First-principles data

According to r²SCAN+U, HfNi2O4 (space group Cmmm) has a largest site-resolved magnetic moment of 1.68 Bohr magnetons, a magnetization of 0.00 T and a min(E_non-FM) − E_FM of -91 meV per magnetic atom.
At the HSE level, La2O9Re3 (space group I23) shows a largest site-resolved magnetic moment of 0.83 Bohr magnetons and a magnetization of 0.00 T.
According to r²SCAN, LiMnTe2 (space group Pnnm) has a largest site-resolved magnetic moment of 4.11 Bohr magnetons, a magnetization of 0.48 T, an absolute DOS spin polarization at E_F of 94 % and a min(E_non-FM) − E_FM of 70 meV per magnetic atom.
At the r²SCAN level, CoGeY (space group P4/nmm) shows a largest site-resolved magnetic moment of 1.40 Bohr magnetons, a magnetization of 0.00 T, an absolute DOS spin polarization at E_F of 0.00 % and a min(E_non-FM) − E_FM of -38.6 meV per magnetic atom.
At the r²SCAN+rVV10 level, YNiTiS5 (space group Pnnm) shows a largest site-resolved magnetic moment of 0.53 Bohr magnetons, a magnetization of 0.00 T, an absolute DOS spin polarization at E_F of 0.00 % and a min(E_non-FM) − E_FM of -40 meV per magnetic atom.
At the r²SCAN level, clinopyroxene NaO6Si2Ti (remark: the magnetic order is undecided) shows a largest site-resolved magnetic moment of 0.69 Bohr magnetons, a magnetization of 0.11 T and a min(E_non-FM) − E_FM of 0.0 meV per magnetic atom.
At the r²SCAN level, Fe3Ir4Si (space group R-3m) shows a largest site-resolved magnetic moment of 3.05 Bohr magnetons, a magnetization of 0.00 T, an absolute DOS spin polarization at E_F of 0.00 % and a min(E_non-FM) − E_FM of -104.8 meV per magnetic atom.
At the r²SCAN level, HoCrO4 (space group P21/c) (remark: 4f moments left out) shows a largest site-resolved magnetic moment of 0.76 Bohr magnetons, a magnetization of 0.16 T and a min(E_non-FM) − E_FM of 2 meV per magnetic atom.
At the HSE level, LaTcO2N (space group Pnma) shows a largest site-resolved magnetic moment of 1.48 Bohr magnetons and a magnetization of 0.00 T.
At the r²SCAN+U level, Ac2Cu2O5 (space group Pbam) shows a largest site-resolved magnetic moment of 0.59 Bohr magnetons, a magnetization of 0.00 T and a min(E_non-FM) − E_FM of -154 meV per magnetic atom.
According to r²SCAN+U, α′-NaO5V2 has a largest site-resolved magnetic moment of 0.39 Bohr magnetons, a magnetization of 0.00 T and a min(E_non-FM) − E_FM of -8 meV per magnetic atom.
According to r²SCAN, NdTi5Sb (space group R3m) (remark: 4f moments left out) has a largest site-resolved magnetic moment of 0.99 Bohr magnetons, a magnetization of 0.02 T and an absolute DOS spin polarization at E_F of 4 %.
According to r²SCAN+rVV10, As3Mn3Mo (space group C2/m) (remark: the magnetic order is undecided) has a largest site-resolved magnetic moment of 3.75 Bohr magnetons, a magnetization of 0.79 T, an absolute DOS spin polarization at E_F of 6 % and a min(E_non-FM) − E_FM of -22 meV per magnetic atom.
According to r²SCAN+rVV10, Bi2LaMn2Sn (space group P4/nmm) has a largest site-resolved magnetic moment of 4.17 Bohr magnetons, a magnetization of 0.00 T, an absolute DOS spin polarization at E_F of 0.00 % and a min(E_non-FM) − E_FM of -125.1 meV per magnetic atom.
According to GGA-PBEsol, Co2CuIn2NiTi2 (space group P-4m2) (remark: the magnetic order is undecided) has a largest site-resolved magnetic moment of 0.90 Bohr magnetons, a magnetization of 0.00 T, an absolute DOS spin polarization at E_F of 0.00 % and a min(E_non-FM) − E_FM of -1 meV per magnetic atom.
At the r²SCAN level, Co3La2Ni7 (space group P6/mmm) shows a largest site-resolved magnetic moment of 1.90 Bohr magnetons, a magnetization of 0.49 T, an absolute DOS spin polarization at E_F of 65 % and a min(E_non-FM) − E_FM of 23 meV per magnetic atom.
According to r²SCAN, Au2CoFe (space group P4mm) (remark: the magnetic order is undecided) has a largest site-resolved magnetic moment of 3.17 Bohr magnetons, a magnetization of 0.97 T, an absolute DOS spin polarization at E_F of 19 % and a min(E_non-FM) − E_FM of 0.0 meV per magnetic atom.
According to r²SCAN, GdO4Zn3 (space group P-1) has a largest site-resolved magnetic moment of 6.87 Bohr magnetons, a magnetization of 0.00 T and a min(E_non-FM) − E_FM of -4 meV per magnetic atom.
According to r²SCAN, Cs2CuF6 (space group I4/mmm) (remark: the magnetic order is undecided) has a largest site-resolved magnetic moment of 0.52 Bohr magnetons, a magnetization of 0.07 T and a min(E_non-FM) − E_FM of 0.0 meV per magnetic atom.
According to r²SCAN+U+rVV10, Co8O10Te (space group I-4m2) has a largest site-resolved magnetic moment of 2.48 Bohr magnetons, a magnetization of 0.00 T and a min(E_non-FM) − E_FM of -96 meV per magnetic atom.
According to r²SCAN, BaFe2N4Ni2 (space group P-1) has a largest site-resolved magnetic moment of 3.34 Bohr magnetons, a magnetization of 0.27 T, an absolute DOS spin polarization at E_F of 13 % and a min(E_non-FM) − E_FM of -190 meV per magnetic atom.
At the r²SCAN+U level, LaNa2O9RuTi2 (space group P-3c1) shows a largest site-resolved magnetic moment of 1.48 Bohr magnetons, a magnetization of 0.00 T and a min(E_non-FM) − E_FM of -53 meV per magnetic atom.
According to r²SCAN+rVV10, AlMn2W (space group Fm-3m) has a largest site-resolved magnetic moment of 3.21 Bohr magnetons, a magnetization of 1.06 T, an absolute DOS spin polarization at E_F of 8 % and a min(E_non-FM) − E_FM of 31.3 meV per magnetic atom.
At the r²SCAN level, FeAlB4 (space group P6/mmm) shows a largest site-resolved magnetic moment of 2.78 Bohr magnetons, a magnetization of 0.00 T, an absolute DOS spin polarization at E_F of 0.00 % and a min(E_non-FM) − E_FM of -20 meV per magnetic atom.
As measured, CoFeMnSi (F-43m) has an ordered moment of 2.22 μB (polycrystal, for Mn, 295 K, XMCD sum rules) and a saturation moment per atom of 1.012 μB (5 K, SQUID magnetometry). At the r²SCAN level, quaternary Heusler CoFeMnSi shows a largest site-resolved magnetic moment of 2.82 Bohr magnetons, a magnetization of 1.08 T, an absolute DOS spin polarization at E_F of 98 % and a min(E_non-FM) − E_FM of 59 meV per magnetic atom.
At the r²SCAN level, Cu3O4Zn (space group P42/mmc) shows a largest site-resolved magnetic moment of 0.60 Bohr magnetons, a magnetization of 0.00 T and a min(E_non-FM) − E_FM of -32 meV per magnetic atom.
According to r²SCAN+rVV10, Pt3Sb5Ti (space group P1) (remark: the magnetic order is undecided) has a largest site-resolved magnetic moment of 0.55 Bohr magnetons, a magnetization of 0.00 T, an absolute DOS spin polarization at E_F of 42 % and a min(E_non-FM) − E_FM of 0.0 meV per magnetic atom.
According to r²SCAN, Co3Ni5Sc2 (space group R3m) (remark: the magnetic order is undecided) has a largest site-resolved magnetic moment of 1.99 Bohr magnetons, a magnetization of 0.58 T, an absolute DOS spin polarization at E_F of 56 % and a min(E_non-FM) − E_FM of 3 meV per magnetic atom.
When CoO (Fm-3m) is measured, the ordered moment is 3.98 μB (for Co, at a low temperature). According to r²SCAN+U+rVV10, wurtzite CoO (space group P63mc) has a largest site-resolved magnetic moment of 2.45 Bohr magnetons, a magnetization of 0.00 T and a min(E_non-FM) − E_FM of -58.8 meV per magnetic atom.
At the r²SCAN level, AlLaO5Tc (space group C2/c) shows a largest site-resolved magnetic moment of 1.54 Bohr magnetons, a magnetization of 0.00 T and a min(E_non-FM) − E_FM of -114 meV per magnetic atom.
At the r²SCAN+U level, Cu4FeTiO6 (space group C2/m) shows a largest site-resolved magnetic moment of 3.90 Bohr magnetons, a magnetization of 0.00 T and a min(E_non-FM) − E_FM of -21 meV per magnetic atom.
At the HSE level, VO2 (space group Fd-3m) shows a largest site-resolved magnetic moment of 0.76 Bohr magnetons, a magnetization of 0.17 T and a min(E_non-FM) − E_FM of 12 meV per magnetic atom.